DFT results

Experiment gives MoTe2 (1T', P21/m) an optical gap of 0.06 eV (monolayer, mechanically exfoliated, approximate, FTIR absorption).
Task: estimate the r2SCAN+rVV10 result for monoclinic MoTe2.
Answer: theoretical bandgap energy 0.00 eV

In the lab, CdP4 (P21/c) shows a band gap of 0.91 eV.
Task: estimate the DFT-HSE06 result for monoclinic cadmium phosphide (CdP4) (P21/c).
Answer: theoretical bandgap energy 1.02 eV

Task: estimate the DFT-HSE06 result for monoclinic potassium sodium gold hydride (K2Na3Au5H15) (C2/m).
Answer: theoretical bandgap energy 1.27 eV

Task: estimate the DFT-r2SCAN result for Ni5Be3Si4 (R-3m).
Answer: theoretical bandgap energy 0.00 eV

Task: estimate the r2SCAN+rVV10 result for monoclinic Ta3O7F (P2/m).
Answer: theoretical bandgap energy 2.98 eV

Task: estimate the DFT-HSE06 result for tetragonal Zn4SbTe2Br (I-4).
Answer: theoretical bandgap energy 1.98 eV

Task: estimate the DFT-r2SCAN result for rhombohedral copper tantalum chloride (CuTaCl6) (R3).
Answer: theoretical bandgap energy 0.79 eV

Q: What does DD-r2SCANH with spin-orbit coupling give for rhombohedral rubidium copper phosphide (Rb3Cu3P2) (R-3m)?
A: The theoretical bandgap energy is 2.46 eV.

Task: estimate the DFT-HSE06 result for orthorhombic GaSbO4 (Cmmm).
Answer: theoretical bandgap energy 3.05 eV

Q: What does r2SCAN+rVV10 give for Rb2AuBrF8 (Immm)?
A: The theoretical bandgap energy is 2.60 eV.

Experiment gives Ga2S3 (Cc) a band gap of 3.2 eV.
Task: estimate the DFT-HSE06 result for alpha′-Ga2S3 (Cc).
Answer: theoretical bandgap energy 2.95 eV

Q: What does DFT-HSE06 give for tetragonal intermetallic LiScMg2Sn2 (P-4m2)?
A: The theoretical bandgap energy is 0.69 eV.

Q: What does r2SCAN+rVV10 give for tetragonal cesium thallium iodide (CsTlI2) (P4/mmm)?
A: The theoretical bandgap energy is 2.97 eV.

Q: What does r2SCAN+rVV10 give for rhombohedral CsPb2ClF4 (R-3m)?
A: The theoretical bandgap energy is 3.88 eV.

Task: estimate the DFT-r2SCAN result for KAu5P2 (R3m).
Answer: theoretical bandgap energy 0.00 eV

Measurements on BaZn2As2 (I4/mmm) find a band gap of 0.23 eV (tetragonal ThCr2Si2-type (beta), ceramic, four-probe dc conductivity).
Task: estimate the DFT-HSE06 result for tetragonal BaZn2As2.
Answer: theoretical bandgap energy 0.28 eV